Calculated properties

Compound; Symmetry; System; experimental value; Method; Calculated smallest direct gap [eV]
BaFCl; F-43m, #216; external pressure of 4 GPa; -; LDA; 6.119
orthorhombic perovskite BTO; -; external pressure of 5 GPa; BaTiO3 (P4mm) at ambient pressure: smallest direct gap = 3.05 eV (298 K, optical absorption); PBEsol; 2.088
SnGeSi2O8; Cmm2, #35; under uniaxial strain of +1.2% in the [100] direction; -; HSE06@PBE; 4.296
Na2TaNbO6; P4/mmm; +3.38% shear strain between [001] and [100]; -; HSE06@PBE; 3.868
GeSiO4; F-43m; -; -; SCAN; 5.025
Mo2SSe2Te; P3m1; -; -; GW (G0W0 from PBE); 1.167
GaAl2N3; Cm; +1.5% biaxial strain in the (010) plane; GaAl2N3 (alloy, P63mc): band gap = 4.87 eV (film, optical transmittance and reflectance); HSE06@PBE; 4.483
K3SbTe4; R3c, #161; under uniaxial strain of -2.4% in the [11-20] direction; -; PBE; 0.389